{"formula": "α-SnO", "sg": "P4/nmm", "case": "strained +3.6% in shear between [001] and [110]", "xc": "r2SCAN+D3(BJ)", "strain energy [meV per atom]": 2.185, "shear stress [GPa]": 1.136}
{"formula": "YSc2InN4", "sg": "Cm", "xc": "PET-OMat-S (machine-learned potential)", "remark": "without LO-TO splitting", "highest-frequency Γ mode without LO–TO splitting [1/cm]": 579}
{"formula": "K2Cu2STe", "sg": "Amm2", "xc": "PBE0", "theoretical electronic band gap [eV]": 3.12}
{"formula": "Sc2LiGa2", "sg": "P4/mbm", "xc": "SevenNet-l3i5 (machine-learned potential)", "remark": "doubtful: it relaxed to a cell whose proportions differ from the given one's by over 8%", "G_VRH [GPa]": 21.72, "Hill-averaged Young's modulus [GPa]": 58.48, "elastic stiffness coefficient c11 [GPa]": 83.63, "elastic stiffness coefficient c12 [GPa]": 42.58, "elastic stiffness coefficient c13 [GPa]": 60.96, "elastic stiffness coefficient c33 [GPa]": 77.88}
{"formula": "Pu4YCo3", "sg": "I4/mcm", "xc": "PBEsol+SOC", "magnetization M [μB per atom]": 2.20}
{"formula": "HfSnPt2S8", "sg": "P2/m", "xc": "r2SCAN+D3(BJ)", "remark": "doubtful", "directionally averaged hole effective mass (harmonic mean) [m_e]": 1.122}
{"formula": "MgMoN2", "sg": "P63/mmc", "case": "strained +4.5% in shear between [11-20] and [0001]", "xc": "GGA-PBEsol", "median optical transition energy [eV]": 4.648, "strain energy [meV per atom]": 10.84, "shear stress [GPa]": 8.047}
{"formula": "CrHgO2", "sg": "R-3m", "xc": "r²SCAN", "average DOS within approximately ±0.2 eV of the Fermi level [states/eV per atom]": 0.375, "⟨vF⟩ [10⁵ m/s]": 3.772, "spin polarization near the Fermi level [%]": 78.55, "max. atomic spin moment ms [μ_B]": 2.567}
{"formula": "Cs2TeO2F4", "sg": "I4/mmm", "case": "at 3 GPa", "xc": "HSE06", "theoretical electronic band gap [eV]": 5.34}
{"formula": "La3AsS3", "sg": "P21/m", "xc": "MACE-MPA-0+D3(BJ) (machine-learned potential)", "average volume per atom [Å^3/atom]": 28.0}
{"formula": "CI3F3Si", "sg": "C2/m", "xc": "LDA", "remark": "doubtful: it includes the strain energy of another functional's geometry", "enthalpy of formation [eV/atom]": -1.23}
{"formula": "Mn3Si", "sg": "Pm-3n", "xc": "HSE06", "spin polarization near the Fermi level [%]": -27.63, "max. atomic spin moment ms [μ_B]": 4.048, "observed": "Mn3Si (D0_3, Fm-3m): ordered moment = 1.72 μB (for Mn, 4.2 K, C site)"}
{"formula": "BiFeO3", "sg": "R3m", "xc": "rSCAN", "magnetization M [μB per atom]": 1.00, "observed": "BiFeO3 (perovskite): saturation moment per atom = 0.01 μB (in a saturating field, 5 K, weak ferromagnetism of canted antiferromagnet, epitaxial film, SQUID magnetometry)"}
{"formula": "khatyrkite (Al2Cu)", "case": "+2.4% isotropic strain within the (100) plane", "xc": "GGA-PBEsol", "average DOS within approximately ±0.2 eV of the Fermi level [states/eV per atom]": 0.347, "strain energy [meV per atom]": 9.547, "⟨σ∥⟩ (tension positive) [GPa]": 4.032}
{"formula": "Sc2FeCo3", "sg": "R-3m", "case": "+1.6% biaxial strain in the (0001) plane, other dimensions held", "xc": "r²SCAN", "magnetization M [μB per atom]": 0.86}
{"formula": "TiPdSi2", "sg": "P4/mmm", "case": "-1% isotropic strain within the (001) plane", "xc": "LDA", "average DOS within approximately ±0.2 eV of the Fermi level [states/eV per atom]": 0.454, "⟨vF⟩ [10⁵ m/s]": 4.407, "strain energy [meV per atom]": 2.010, "⟨σ∥⟩ (tension positive) [GPa]": -2.473}
{"formula": "Sr3MgZr4O12", "sg": "P-42m", "xc": "HSE06", "enthalpy of formation [eV/atom]": -3.31}
{"formula": "KNdSe2", "sg": "R-3m", "xc": "r²SCAN", "remark": "not the ground state; doubtful: the cell isn't fully relaxed", "average volume per atom [Å^3/atom]": 31.1}
{"formula": "ZrNAt", "sg": "Pmmn", "xc": "PET-MAD-S 1.6+D3(BJ) (machine-learned potential)", "compression modulus [GPa]": 42}
{"formula": "HfSnPt2Se8", "sg": "P2/m", "case": "-0.75% isotropic strain within the (001) plane", "xc": "rev-vdW-DF2", "theoretical smallest direct gap [eV]": 0.571}
{"formula": "Rh2Al3", "sg": "P-3m1", "xc": "GGA-PBEsol", "average volume per atom [Å^3/atom]": 15.2}
{"formula": "MnTi2Se4", "sg": "C2/m", "case": "parallel spins", "xc": "AM05", "magnetization M [μB per atom]": 0.51}
{"formula": "Sc5Ag4Al", "sg": "P4/mmm", "xc": "r²SCAN", "enthalpy of formation [eV/atom]": -0.33}
{"formula": "KCdN3O6", "sg": "R3", "xc": "GGA-PBEsol", "unit cell dimension a [angstrom]": 7.600, "c [angstrom]": 9.048, "theoretical density [g/cm3]": 3.187, "mean distance to the closest neighbouring atom [angstrom]": 1.513, "observed": "a = 7.59 Å (powder X-ray diffraction)"}